Calculated properties

According to PBEsol, RbIrS2 [P-3m1, trigonal] has a Debye temperature ΘD from the average sound velocity of 296.9 K.
At the r2SCAN level, La6InAgZn4 [I4/mmm] (-1.2% uniaxial strain along [001]) (remark: without LO-TO splitting) shows a highest phonon wavenumber at q = 0 (without LO–TO splitting) of 132 1/cm.
At the r²SCAN+D3(BJ) level, ZrTiSnTe6 [P3m1, trigonal] shows an E_f of -0.66 eV atom⁻¹.
At the r²SCAN+D3(BJ) level, antimonselite (antimony selenide) (under uniaxial strain of -1% in the [001] direction) shows a mean atomic volume of 27.6 Å³ per atom. As measured, unstrained Sb2Se3 (Pnma) has a volume of 27.09 Å³/atom (diffraction).
According to PBEsol, TaPt3 [Pm-3m] has a mean atomic volume of 15.4 Å³ per atom. When TaPt3 (Pmmn) is measured, the volume is 15.39 Å³/atom (diffraction).
At the SevenNet-0 (machine-learned potential) level, Ca2Al7GaO14 [P1, triclinic] shows an E_f of -2.98 eV atom⁻¹.
According to HSE06, CsIF6 [R-3] (+2% biaxial strain in the (10-10) plane, other dimensions held) has a theoretical band gap Eg of 5.31 eV.
At the LDA level, γ-In2S3 [P-3m1] shows a mean atomic volume of 21.5 Å³ per atom. As measured, In2S3 (R-3c) has a volume of 21.83 Å³/atom (diffraction).
At the WC level, GeSiO4 [C222_1, orthorhombic] shows a theoretical Eg (direct) of 4.525 eV.
According to r²SCAN+rVV10, Sr2Ru4Ge2AsP [Amm2, orthorhombic] ((100) biaxial strain, ε = -1%) has a density of states within about 0.2 eV of the Fermi energy of 0.427 states/eV per atom.
At the PBEsol level, Sr5Se4Te [Immm, orthorhombic] (under uniaxial strain of +3.6% in the [001] direction) shows a strain energy Es of 7.179 meV per atom and a uniaxial stress (tension positive) of 2.062 GPa.
At the LDA level, MgScCu4 [F-43m, cubic] (remark: doubtful: it includes the strain energy of another functional's geometry) shows an E_f of -0.23 eV atom⁻¹.